{"formula": "Y₂Pt", "sg": "Pnma, orthorhombic", "xc": "DFT-r2SCAN", "calculated band gap [eV]": 0.0}
{"formula": "Cs₂CF₆", "sg": "Fm-3m, cubic", "xc": "DFT-HSE06", "calculated band gap [eV]": 7.9}
{"formula": "boron nitride", "sg": "P-6m2, hexagonal", "xc": "GW (G0W0@r²SCAN)", "calculated band gap [eV]": 6.6, "lab value": "optical gap = 6.04 eV (deep-UV cryogenic micro-photoluminescence of the exciton)"}
{"formula": "LiAgTe", "sg": "F-43m, cubic", "xc": "DFT-HSE06", "calculated band gap [eV]": 1.6}
{"formula": "PbAu₂Cl₈", "sg": "I422, tetragonal", "xc": "DFT-HSE06", "calculated band gap [eV]": 2.2}
{"formula": "RbAlSi₂Te₆", "sg": "P1, triclinic", "xc": "DFT-HSE06", "calculated band gap [eV]": 2.2}
{"formula": "SrNbO₃", "sg": "Im-3, cubic", "xc": "DFT-r2SCAN", "calculated band gap [eV]": 0.0}
{"formula": "CuGa₂Si₂As₅", "sg": "P1, triclinic", "xc": "DFT-HSE06", "calculated band gap [eV]": 0.9}
{"formula": "CuAl₂SiP₃Se", "sg": "Pmn2₁, orthorhombic", "xc": "DFT-r2SCAN", "calculated band gap [eV]": 1.5}
{"formula": "Li₂TeCl₆", "sg": "P-31m, trigonal", "xc": "DFT-HSE06", "calculated band gap [eV]": 3.4}
{"formula": "CaB₃C₂N", "sg": "C2, monoclinic", "xc": "DFT-HSE06", "calculated band gap [eV]": 1.0}
{"formula": "AgZnGaS3", "sg": "Cm", "xc": "GW (G0W0@r²SCAN)", "calculated band gap [eV]": 2.1}
{"formula": "orthorhombic silicon(IV) selenide", "sg": "Ibam, orthorhombic", "xc": "r²SCAN+rVV10", "calculated band gap [eV]": 2.0, "lab value": "SiSe2 (phase not stated): band gap = 2.4 eV"}
{"formula": "KNaLuF₅", "sg": "Ama2, orthorhombic", "xc": "DFT-HSE06", "calculated band gap [eV]": 8.4}
{"formula": "Rb5Lu3F14", "sg": "P4/mnc", "xc": "DFT-HSE06", "calculated band gap [eV]": 8.2}
{"formula": "Na₂MgGeS₄", "sg": "I-4, tetragonal", "xc": "DFT-HSE06", "calculated band gap [eV]": 3.9}
{"formula": "B1 barium monotelluride", "xc": "G0W0 with spin-orbit coupling", "calculated band gap [eV]": 2.8}
{"formula": "Cs₃Na₂GeAs₃", "sg": "P-62m, hexagonal", "xc": "DFT-HSE06", "calculated band gap [eV]": 1.2}
{"formula": "CsRbPtP₂", "sg": "Cmcm, orthorhombic", "xc": "DFT-HSE06", "calculated band gap [eV]": 1.4}
{"formula": "LuSF", "sg": "P6₃/mmc, hexagonal", "xc": "DFT-HSE06", "calculated band gap [eV]": 3.6}
{"formula": "Li₂Ti₂CO₂", "sg": "P-3m1, trigonal", "xc": "DFT-r2SCAN", "calculated band gap [eV]": 0.0}
{"formula": "ScHBrF", "sg": "Cmc2₁, orthorhombic", "xc": "HSE06+D3", "calculated band gap [eV]": 4.4}
{"formula": "NaAuTe₂", "sg": "C2/m, monoclinic", "xc": "DFT-HSE06", "calculated band gap [eV]": 0.0}
{"formula": "AcBe₂Si₂", "sg": "I4/mmm, tetragonal", "xc": "DFT-r2SCAN", "calculated band gap [eV]": 0.0}
{"formula": "InSb₂Se₄Br", "sg": "C2/m, monoclinic", "xc": "DFT-HSE06", "calculated band gap [eV]": 1.6, "lab value": "band gap = 1.35 eV (UV-vis diffuse reflectance)"}
{"formula": "Ba(ClO2)2", "sg": "C2/m", "xc": "DD-r²SCANH with spin-orbit coupling", "calculated band gap [eV]": 6.5}
{"formula": "chlorine oxide trifluoride", "sg": "P-1, triclinic", "xc": "r²SCAN+rVV10", "calculated band gap [eV]": 4.3}
{"formula": "PbYBiSe₄", "sg": "P2/m, monoclinic", "xc": "DFT-HSE06", "calculated band gap [eV]": 0.7}
{"formula": "indium oxide fluoride", "sg": "Pmn2₁, orthorhombic", "xc": "DFT-HSE06", "calculated band gap [eV]": 3.0}
{"formula": "TaMoSe₄", "sg": "Cm, monoclinic", "xc": "r²SCAN+rVV10", "calculated band gap [eV]": 0.0}
{"formula": "zinc selenate", "sg": "I-4, tetragonal", "xc": "DFT-HSE06", "calculated band gap [eV]": 5.3}
{"formula": "Sr₃Sc₂O₅Cl₂", "sg": "I4/mmm, tetragonal", "xc": "DFT-HSE06", "calculated band gap [eV]": 5.8}